Calculated properties

Al3NPSb (Cm), +0.5% uniaxial strain along [100] | PBEsol | cell volume per atom: 18 Å³ per atom
Ti₄GeSi (P6̄m2, #187), at 6 GPa | PBE | cell volume per atom: 15 Å³ per atom
Zn₅Se₂Te₃ (Cm, #8) | PBE | cell volume per atom: 27 Å³ per atom
BaSiO₃ (Amm2, #38), -1% biaxial strain in the (001) plane | MACE-MPA-0 (machine-learned potential) | cell volume per atom: 14 Å³ per atom
InAgSe (Pmmm, #47), at 15 GPa | PBE+D4 | cell volume per atom: 22 Å³ per atom
RhCo₂ (P6̄m2, #187), -1% uniaxial strain along [0001] | MACE-MPA-0 (machine-learned potential) | cell volume per atom: 12 Å³ per atom
Ba2ZrPbO6 (P4/mmm) | MACE-MPA-0 (machine-learned potential) | cell volume per atom: 16 Å³ per atom
MoCrSe₆ (Pm, #6) | PBE+D3(BJ) | cell volume per atom: 26 Å³ per atom
ZrGe2 (Cmcm) | MACE-MPA-0 (machine-learned potential) | cell volume per atom: 18 Å³ per atom; vs measured: volume 17.78 Å³/atom (diffraction)
La2Y2Si3 (P-6m2), at 4.5 GPa | PET-OMAD-S (machine-learned potential) | cell volume per atom: 28 Å³ per atom
InGaAsSb (R3m) | PBE | cell volume per atom: 30 Å³ per atom
Si₂GeO₆ (C2, #5) | PBE | cell volume per atom: 14 Å³ per atom
ReO3-type AlF₃, +3% uniaxial strain along [001] | SCAN | cell volume per atom: 12 Å³ per atom; vs measured: unstrained AlF3 (R-3c): volume 10.92 Å³/atom (diffraction)
HfTi3V2N6 (Pmm2) | LDA | cell volume per atom: 9 Å³ per atom
CuCo₂InO₄ (C2/m, #12) | PBEsol | cell volume per atom: 11 Å³ per atom
WMo₃S₇Se (P3m1, #156), +2% biaxial strain in the (0001) plane | r2SCAN+rVV10 | cell volume per atom: 19 Å³ per atom
bct In | PBEsol | cell volume per atom: 26 Å³ per atom; vs measured: volume 26.14 Å³/atom (diffraction)
MgSnO₃ (R3̄, #148), R-3 order with 62% unlike pairs | PBEsol | cell volume per atom: 12 Å³ per atom
Cd₄CCl₄ (I4/mmm, #139) | SevenNet-l3i5 (machine-learned potential) | cell volume per atom: 20 Å³ per atom
In4GaAsSb4 (R-3m) | LDA | cell volume per atom: 25 Å³ per atom
BeAu (Pm3̄m, #221) | PBEsol | cell volume per atom: 13 Å³ per atom; vs measured: BeAu (P213): volume 12.71 Å³/atom (diffraction)
α-Ti₃AlC₂, +0.5% biaxial strain in the (0001) plane | PET-MAD-S 1.6 (machine-learned potential) | cell volume per atom: 13 Å³ per atom
Sc₂YAlN₄ (Cm, #8) | PBE | cell volume per atom: 12 Å³ per atom
CdCl₂ (R3̄m, #166) | MACE-MPA-0+D3(BJ) (machine-learned potential) | cell volume per atom: 25 Å³ per atom; vs measured: volume 24.94 Å³/atom (diffraction)